First-principles data

* zirconium chromium phosphide (ZrCrP) (Pnma, #62): PBEsol volume 14 Å³ per atom
* scandium yttrium gallium nitride (Sc6YGaN8) (C2, #5): rSCAN hole mass (harmonic mean over directions) 0.380 m_e
* Li-Th-Bi compound Li2ThBi2 (P-3m1, #164): LDA+SOC energy of formation -0.5 eV per atom
* HgCdZn3SeTe4 (Pm, #6), uniaxial strain ε = +1.5% along [010]: OFR2 (remark: doubtful: the gap is so narrow that the bands may be crossed or inverted) computed smallest direct gap 0.124 eV
* B2PN (Amm2, #38): HSE12s computed band gap 0.9 eV
* delafossite CuScO2 (R-3m, #166), (0001) biaxial strain, ε = +3%: PBEsol computed smallest direct gap 2.248 eV [measured: unstrained CuScO2 (3-layer polytype, R-3m): optical gap = 3.88 eV (powder, UV-vis absorption spectra)]
* Cs2TeO2F4 (I4/mmm, #139), at 4 GPa: TPSS computed band gap 3.3 eV
* C12H4P2Se2 (P-1): r²SCAN+D3(BJ) volume 14 Å³ per atom
* zinc cadmium selenide (ZnCdSe2) (R3m, #160): HSE06 computed smallest direct gap 1.748 eV [measured: ZnCdSe2 (alloy, F-43m): band gap = 2.1 eV (experimental value quoted from Adachi's 2009 compilation)]
* Hg2PbSTe2 (Imm2, #44): PET-OMat-S (machine-learned potential) energy of formation -0.2 eV per atom
* Rh-Co compound Rh8Co (I4/mmm, #139), at 6 GPa: PBEsol volume 13 Å³ per atom
* iron niobium selenide (FeNb2Se6) (C2/m, #12): PBEsol+DMFT largest lasting moment of a d shell in the paramagnet 2.281 μB, largest instantaneous moment of a d shell 2.525 μB
* Y-Co-Au compound Y3Co7Au2 (R-3m, #166): PBEsol net moment 0.6 μB per atom
* U-Co-Al compound UCo4Al (F-43m, #216): HSE06 energy of formation 0.2 eV per atom
* Fe-Ni-Pd compound Fe2Ni3Pd4 (C2/m, #12): r²SCAN density of states within about 0.2 eV of the Fermi level 0.749 states/eV per atom, spin polarisation near the Fermi level -71.21 %, largest spin moment on one atom 3.394 μB
* actinium copper fluoride (AcCuF6) (R-3m, #166): r²SCANh (remark: not the ground state) largest spin moment on one atom 1.214 μB